{"compound": "hafnium titanium vanadium nitride Hf₂TiVN₄", "space_group": "P4mm", "system": "under 2 GPa", "method": "r2SCAN", "computed band gap [eV]": 0.0}
{"compound": "WMoS₃Se", "space_group": "Cm", "system": "under +6.75% shear between [001] and [010]", "method": "PBE0@PBE", "computed band gap [eV]": 2.1}
{"compound": "Sb2SeTe2", "space_group": "R3m", "system": "+0.5% uniaxial strain along [1-100]", "observed": "unstrained Sb2SeTe2 (R-3m): volume 30.32 Å³/atom (302 K, diffraction)", "method": "PBE+D3(BJ)", "volume [Å³ per atom]": 30}
{"compound": "Ag₅Hg intermetallic", "space_group": "P3m1", "method": "PBE", "lattice constant a [Å]": 3.016, "lattice constant c [Å]": 28.61, "density [g/cm³]": 10.90, "mean distance to the nearest neighbour [Å]": 2.921}
{"compound": "Ta6AsP5", "space_group": "P-62m", "method": "WC", "density of states within about 0.4 eV of the Fermi level [states/eV per atom]": 0.339}
{"compound": "rock salt barium sulfide", "space_group": "Fm3̄m", "system": "ε_[110] = +1%, uniaxial", "observed": "unstrained BaS (Fm-3m): highest zone-centre phonon 150 cm⁻¹ (infrared reflection TO mode)", "method": "PET-OMAD-S (machine-learned potential)", "remark": "without LO-TO splitting", "highest zone-center phonon frequency [cm⁻¹]": 145}
{"compound": "Cs2CuInBr6", "space_group": "Fm-3m", "method": "PBE", "remark": "without LO-TO splitting", "highest zone-center phonon frequency [cm⁻¹]": 144}
{"compound": "niobium platinum selenide NbPtSe₄", "space_group": "P2/m", "method": "PBE+D3(BJ)", "mean distance from the Se site to its 3 nearest neighbours [Å]": 2.574}
{"compound": "ordered In₀.₅Ga₀.₅Te", "space_group": "P6̄m2", "method": "r2SCAN+D4", "computed smallest direct gap [eV]": 0.592}
{"compound": "barium zirconium titanium oxide Ba₂ZrTiO₆", "space_group": "P4mm", "system": "biaxially strained by -1.2% in the (001) plane", "method": "MACE-MPA-0+D3(BJ) (machine-learned potential)", "energy relative to the unstrained cell [meV/atom]": 4.160, "mean in-plane stress, positive in tension [GPa]": -3.657}
{"compound": "Fe2NiSi", "space_group": "F-43m", "observed": "saturation moment per atom 1.025 μB (inverse Heusler, Hg2CuTi type, SQUID magnetometry)", "method": "LDA", "net magnetic moment [μB per atom]": 1.0}
{"compound": "WMoO6", "space_group": "Pmn21", "system": "+2% biaxial strain in the (010) plane", "method": "r2SCAN+rVV10", "hole mass (harmonic mean over directions) [m_e]": 1.899, "energy relative to the unstrained cell [meV/atom]": 8.665, "mean in-plane stress, positive in tension [GPa]": 5.547}